First-principles data

r2SCAN meta-GGA predicts that trigonal Sr₃RhRu₂O₉ [P3̄m1] has a site moments (Rh) of 0.48 μB and a site moments (Ru) of 1.41 μB.
r²SCAN+rVV10 predicts that tetragonal RbEuBr₃ [I4/mcm] has an energy of formation of -2.17 eV per atom.
r²SCAN+rVV10 shifted to the HSE06 gap predicts that monoclinic ZrSnS₃ [P2₁/m] has a computed onset above band gap of 0.25 eV, an onset of direct absorption at 10 per μm of 1.90 eV and an efficiency of an ideal solar cell 0.5 μm thick by direct absorption of 13.8 %.
r2SCAN meta-GGA predicts that Cs4Au7Sn2 [R-3m] has a permittivity at 633 nm (ε1) of 4.6 and a permittivity at 633 nm (ε2) of 6.9.
r²SCAN+rVV10 predicts that triclinic C₁₆H₁₂Ag₂N₈ [P1̄] has a volume of 11.1 Å³ per atom. Measurements on it find a volume of 12.02 Å³/atom (295 K, diffraction).
r2SCAN meta-GGA gives rhombohedral MgHf₂ZrRh₄ [R3̄m] an interband ε2 (3 eV) of 13 and an interband ε2 (5 eV) of 13.
r2SCAN meta-GGA predicts that orthorhombic La₈CoNiIr₂ [Cmmm] has a colour CIELAB (L*) of 77, a colour CIELAB (a*) of 5, a colour CIELAB (b*) of 11 and a colour CIELAB (C*) of 12.
r2SCAN meta-GGA predicts that Mn6Co5Rh [Immm] has a site moments (Rh) of 0.29 μB.